LaYTa2O8 (C2) by HSE06 => heat of formation -3.41 eV per atom
Sr2ScO3Cl (P4/nmm) by r2SCAN => heat of formation -3.35 eV per atom
Mg8Si3GeO16 (Pm) by PBEsol => heat of formation -2.80 eV per atom
In3P2Sb (Cmc2_1) by HSE06 => heat of formation -0.26 eV per atom
GaAlTe3 (Cc) by PET-OMat-S (machine-learned potential) => heat of formation -0.38 eV per atom
ordered VSe0.5S0.5 (Pmc2_1) by SCAN (remark: doubtful: it includes the strain energy of another functional's geometry) => heat of formation -0.81 eV per atom
NbV3Rh4In2 (Amm2) by PBEsol => heat of formation -0.35 eV per atom
Sn14SiC (I-42m) by BEEF-vdW (remark: doubtful: it includes the strain energy of another functional's geometry) => heat of formation 0.25 eV per atom
PdAuBi4 (P21/c) by HSE06 (remark: doubtful: it includes the strain energy of another functional's geometry) => heat of formation -0.15 eV per atom
Zr5Ni2 (C2/c) by HSE06 (remark: doubtful: it includes the strain energy of another functional's geometry) => heat of formation -0.20 eV per atom
TiCuGa (P-62m) by r²SCAN+SOC => heat of formation -0.32 eV per atom
ScMn4P2 (P4_2/mnm) by r2SCAN => heat of formation -0.52 eV per atom
Ca2ZnN2 (I4/mmm) by PBEsol => heat of formation -0.81 eV per atom; vs experiment: formation enthalpy -379 kJ/mol (298 K, calorimetry)
Nb2Mo2WAl (Cm) by HSE06 => heat of formation -0.08 eV per atom
In3GaAl4As8 (Pm) by r²SCAN+SOC => heat of formation -0.51 eV per atom
In2Sb4S8ClF (Cm) by r²SCAN+D4 (remark: doubtful: it includes the strain energy of another functional's geometry) => heat of formation -0.74 eV per atom
ZrPd2In (P4/mmm) by HSE06 (remark: doubtful: it includes the strain energy of another functional's geometry) => heat of formation -0.79 eV per atom
Ti3NbFe2 (P4/mmm) by r2SCAN => heat of formation -0.13 eV per atom
Y2PdAuAl4 (Amm2) by r²SCAN-L (remark: doubtful: it includes the strain energy of another functional's geometry) => heat of formation -0.73 eV per atom
RbSnCl3 (Amm2) by PBEsol => heat of formation -1.45 eV per atom
Lu4Co2Sn5 (C2/m) by PBEsol => heat of formation -0.56 eV per atom
Au4Al (Cmmm) by PBEsol => heat of formation -0.18 eV per atom
In5Ga3Te4Se4 (Cm) by rVV10 => heat of formation -0.35 eV per atom
SnZrBr6 (R-3) by rMS-RPBEl (remark: doubtful: it includes the strain energy of another functional's geometry) => heat of formation -1.08 eV per atom